With r²SCAN, we obtain for SnNaKF6 in Pna2_1 an atomic volume of 15.9 A^3/atom. Experimentally, it has a volume of 15.98 Å³/atom (diffraction).
Calculations on NiS2O8 in R3 with r²SCAN+U yield an electron DOS effective mass of 3.9 m₀, a 300 K effective density of conduction-band states NC of 2e+20 per cm³, an energy distance to the next-lowest conduction band with the same spin orientation of 0.13 eV, a separation between Ec↑ and Ec↓ of 4.07 eV, a mh of 27 m₀ and a hole density-of-states effective mass of 13 m₀.